Simulation summary

KNaO (P-43m) by r2SCAN meta-GGA -> atomic volume 17.6 Å^3/atom
hexagonal LiTlMoO4 (P63) by r2SCAN meta-GGA -> atomic volume 17.9 Å^3/atom
tetragonal Mn3GeC (I4/mcm) by r2SCAN meta-GGA -> atomic volume 11.6 Å^3/atom [expt.: volume = 11.68 Å³/atom (diffraction)]
Zr4GeAsTe4 (P2/m) by GGA-PBE -> atomic volume 26.9 Å^3/atom
monoclinic Ta3SBr7 (Cm) by r2SCAN+D3 -> atomic volume 25.1 Å^3/atom
NaTl2CuS2 (P-4m2) by r2SCAN meta-GGA -> atomic volume 23.0 Å^3/atom
orthorhombic Hf5Sn2Sb2 (Cmcm) by r2SCAN meta-GGA -> atomic volume 21.6 Å^3/atom
tetragonal NaLi3Rh2Bi2 (P-4m2) by r2SCAN meta-GGA -> atomic volume 17.3 Å^3/atom
hexagonal CaWN2 (P63/mmc) by r2SCAN meta-GGA -> atomic volume 11.2 Å^3/atom
LiFeS2 (Cm) by r2SCAN meta-GGA -> atomic volume 19.9 Å^3/atom
MgPtGe2 (Cmcm), no spin by r2SCAN meta-GGA -> atomic volume 17.5 Å^3/atom
rhombohedral RbCrF6 (R-3) by r2SCAN+U -> atomic volume 14.9 Å^3/atom